Compound  Space group  Case  Method  Remark  Result  measured
Y12NbCo35B24  Cmmm  -  r²SCAN  -  formation energy -0.38 eV per atom  -
K8Tl3MgTaO3F12  I4mm  -  HSE06  -  calculated energy gap 3.87 eV  -
tungsten disilicide  C2/m  -  r²SCAN  -  average volume per atom 14.2 Å³ per atom  WSi2 (I4/mmm): volume 13.48 Å³/atom (diffraction)
SnO(SeO4)  C2/c  -  r2SCAN+rVV10  -  shear modulus μ 29 GPa; Young's modulus 76 GPa  -
zirconium monotelluride  P4/nmm  -  r²SCAN  -  mass per unit volume 6.90 g/cm3; E_coh 4.98 eV per atom; DOS at the Fermi level 0.375 per eV per atom  -
parawollastonite (CaSiO3)  P21/c  -  r²SCAN  -  mass per unit volume 2.91 g/cm3; formation energy with respect to competing phases -28 meV per atom; E_coh 6.33 eV per atom  density 2.915 g/cm³ (parawollastonite, 298 K)
Mn2TiO5  Cmc21  -  HSE06  -  formation energy -2.34 eV per atom  -
CaBeBCN  P4/mbm  -  the study of doping limits (r2SCAN, against HSE06's band edges)  -  p-type Fermi-level pinning energy above the valence-band maximum 1.35 eV; n-type doping limit (E_CBM − EF) -0.95 eV  -
In4Bi3Te  P4mm  -  r2SCAN+rVV10  -  net magnetic moment μ 0.00 μB/atom  -
MgCdPtO4  P1  -  HSEsol  -  formation energy -1.43 eV per atom  -
NbMo3B5  Cmcm  element: B, temperature: 1500, vacancies: 2  PET-MAD, by classical dynamics  an upper limit  log10 B self-diffusivity (or upper limit) in MD simulations with a universal machine-learned force field at T = 1500 K and 2% B-site vacancy concentration -8.05 cm²/s  -
Na2BaCrO5  I4/mcm  face: (0 0 1)  a learned potential, on slabs that it relaxed and DFT didn't  -  area-weighted surface energy of the Wulff shape (MLIP-relaxed slabs, no DFT relaxation) 0.45 J/m²; fractional contribution of the dominant facet family to the Wulff surface area, using MLFF-relaxed rather than DFT-relaxed slabs 40 %; equilibrium crystal shape (ECS) flatness (slabs relaxed by ML potential, not DFT) 1.13; equilibrium crystal shape (ECS) elongation from MLFF-relaxed slabs without DFT relaxation 1; sphericity of the equilibrium crystal shape from slabs relaxed with a machine-learning potential rather than DFT 0.89; proportion of the equilibrium habit covered by {001} faces, based on MLP-relaxed slabs without DFT re-relaxation 25 %  -
Y2Be2SiO7  P21  site: Y1  an estimate of Ce³⁺'s light (PBEsol ΔSCF and a learned potential's force constants)  -  estimated Stokes shift of the Ce³⁺ emission 0.24 eV; estimated FWHM of each of the two Ce³⁺ emission bands at 300 K 211 meV  -
Cu4Mg8Al3SiSe16  P1  -  r2SCANh  -  average volume per atom 23.8 Å³ per atom  -
Co2Zn2B(100)  C2/m  slab: large  RPBE  relaxed again to a volume 12% larger than its try's  ΔE_C (RPBE) 3.67 eV; CH3 adsorption energy using the revised PBE functional of Hammer, Hansen and Nørskov 0.95 eV; RPBE ΔΔE_ads (C − CH3) 2.71 eV  -
lithium aluminum telluride  I-42d  -  r²SCAN  -  mass per unit volume 3.98 g/cm3; E_coh 3.28 eV per atom  -
Sn2TeI2  R-3m  -  r2SCAN+rVV10  -  formation energy -0.42 eV per atom  -
MnTi3O8  P2  -  r2SCAN+U  -  bulk modulus K 231 GPa  -
spinel CdSc2Se4(111)  -  slab: large  the study of adsorption in HSE06+D4 (starting from r2SCAN's structures)  -  E_ads of CO (HSE06+D4) -0.77 eV  -
LuScCl6(01-12)  R-3  -  r²SCAN  -  CO adsorption energy with the functional used in this calculation -0.61 eV  -
Na3HI2  C2/c  -  r2SCAN+rVV10  -  formation energy -1.05 eV per atom  -
CaYGaGeO6(11-1)  Pm  -  r²SCAN  -  E_surf 1.52 J/m²  -
Sr2La2As3  R-3m  -  r2SCAN+rVV10  the magnetic order is undecided  maximum on-site magnetic moment 0.04 Bohr magnetons; magnetisation μ0M 0.05 T; spin polarization ratio at the Fermi energy (absolute value) 6 %  -
Mn4ScN5  I4/m  -  r²SCAN  -  maximum on-site magnetic moment 3.34 Bohr magnetons; magnetisation μ0M 0.00 T; spin polarization ratio at the Fermi energy (absolute value) 0.00 %; min(E_non-FM) − EFM -60 meV per magnetic atom  -